DFT results

[r²SCAN+U shifted to the HSE06 gap] Fe₁₁O₁₂ [P1̄]: refractive index at 589 nm at 16° to the c axis = 2.21, refractive index at 589 nm in a direction 40° from the b axis = 2.35, refractive index at 589 nm in a direction 50° from the b axis = 2.75
[r²SCAN+rVV10] elpasolite Cs₂NaYbCl₆: calculated smallest direct band-gap energy E_g,dir = 0.78 eV, calculated band gap in the presence of spin-orbit coupling = 0.65 eV; vs lab value: Cs2NaYbCl6 (Fm-3m): optical gap = 4.12 eV (nanostructure, UV-vis absorption)
[DFT-r2SCAN] RuRh₅Pd₂ [I4/mmm]: C_abs/V of a small sphere in water (400–700 nm) = 6.8 μm²/μm³, C_abs/V of a small sphere in water (700–1350 nm) = 1.3 μm²/μm³
[DFT-r2SCAN] Ba₅Ge₃F [I4/mcm]: ε_2^inter(3 eV) = 8.5, ε_2^inter(5 eV) = 5.5